We ran DFT (r2SCAN) on tetragonal CrRaS₂ (P4/nmm) (AFM, alternating (110) planes) and found that its net magnetization is 0.00 μ_B/atom. When tetragonal FeSi₂ (I4/mmm) is calculated with optB88-vdW, the net magnetization is 0.22 μ_B/atom. We ran LAK on cubic Co₇Mn (Fm3̄m) (biaxial ε∥ = +1%, (001) plane) and found that its net magnetization is 1.98 μ_B/atom. When hexagonal Ga₂Al₃MnY₃ (P6̄2m) is calculated with DFT (PBEsol), the net magnetization is 0.30 μ_B/atom. When tetragonal MnWCaP₂ (I4̄m2) is calculated with DFT (r2SCAN) (remark: doubtful: it relaxed to a cell whose proportions differ from the given one's by over 8%), the net magnetization is 0.60 μ_B/atom. When tetragonal Ga₂CoIr (P4/mmm) is calculated with hybrid DFT (HSE06), the net magnetization is 0.25 μ_B/atom. We ran DFT-LDA on tetragonal PdPtRhCr (P4mm) and found that its net magnetization is 0.00 μ_B/atom. When orthorhombic InMn₅ (Cmmm) (uniaxially strained by -2% along [010]) is calculated with DFT (PBEsol), the net magnetization is 0.53 μ_B/atom. We ran hybrid DFT (HSE06) on rhombohedral FeLiF₆ (R3̄) and found that its net magnetization is 0.38 μ_B/atom. When cubic Mn₆Zr₂B (Fm3̄m) (ferromagnetic alignment) is calculated with AM05, the net magnetization is 1.21 μ_B/atom. We ran mBEEF on tetragonal FePd₂Co₂ (I4mm) (remark: doubtful: it relaxed to a cell whose proportions differ from the given one's by over 8%) and found that its net magnetization is 1.49 μ_B/atom. When epsilon-Fe₃Ge is calculated with TASK, the net magnetization is 2.01 μ_B/atom. Measurements on it find a saturation moment per atom of 1.637 μB (hexagonal DO19, 5 K, VSM magnetometry). We ran HLE16 on monoclinic Ni₄CaSrF₁₂ (C2/m) and found that its net magnetization is 0.44 μ_B/atom. We ran hybrid DFT (HSE06) on tetragonal Ir₄FeLa₂Si₃ (P4̄m2) (remark: not the ground state) and found that its net magnetization is 0.27 μ_B/atom. We ran hybrid DFT (HSE06) on cubic CuCo (Pm3̄m) and found that its net magnetization is 1.06 μ_B/atom. We ran DFT-LDA on TiCoNi2 (P4/mmm) and found that its net magnetization is 0.14 μ_B/atom. When tetragonal Ni₃Pt₄Ir (I4/mmm) is calculated with r2SCAN+rVV10, the net magnetization is 0.47 μ_B/atom. When Ba2RuPbS6 (P4/mmm) is calculated with DFT (PBEsol), the net magnetization is 0.30 μ_B/atom. We ran DFT (PBEsol) on orthorhombic CrAs₂ (Pnnm) (AFM ↑↓↑↓) and found that its net magnetization is 0.00 μ_B/atom. We ran hybrid DFT (HSE06) on cubic NiF₂ (Pa3̄) (using the PdF₂ cell parameters) and found that its net magnetization is 0.67 μ_B/atom. When Sc3Co2Ga (P4/mmm) (spins ferromagnetic) is calculated with DFT (PBEsol), the net magnetization is 0.10 μ_B/atom. When orthorhombic Au₃Pd₃Mn₂ (Pmmm) is calculated with SOGGA11, the net magnetization is 1.15 μ_B/atom. We ran DFT (PBEsol) on tetragonal Zn₃FeMn₂ (P4/mmm) (remark: not the ground state) and found that its net magnetization is 0.38 μ_B/atom. When hexagonal Ga₂Co₄TaSc (P6̄m2) is calculated with HISS, the net magnetization is 0.85 μ_B/atom. When hexagonal PuS (P6₃/mmc) (initialized in the wurtzite phase) is calculated with DFT-LDA, the net magnetization is 2.87 μ_B/atom. When tetragonal CuCoO₄ (I4₁md) (under 12 GPa) is calculated with DFT-LDA, the net magnetization is 0.26 μ_B/atom. We ran r2SCAN-L on orthorhombic CuNi₂ (Immm) and found that its net magnetization is 0.34 μ_B/atom. When tetragonal GaCoRuZr (P4/nmm) is calculated with OFR2, the net magnetization is 0.05 μ_B/atom. We ran DFT (PBEsol) on WIrCo2 (Cmcm) (+1.6% biaxial strain in the (010) plane, other dimensions held) and found that its net magnetization is 0.16 μ_B/atom. We ran DFT-LDA on L12 Fe3Ga (Pm-3m) (-0.75% uniaxial strain along [111]) and found that its net magnetization is 1.61 μ_B/atom. When tetragonal AlCo₃Ti₂ (P4/mmm) (biaxial ε∥ = -1.5%, (001) plane) is calculated with DFT (r2SCAN), the net magnetization is 0.35 μ_B/atom. We ran SCAN+rVV10 on L10 CoPt (P4/mmm) and found that its net magnetization is 1.19 μ_B/atom. As measured, CoPt (P4/mmm) has a net moment of 1.2 μB/atom.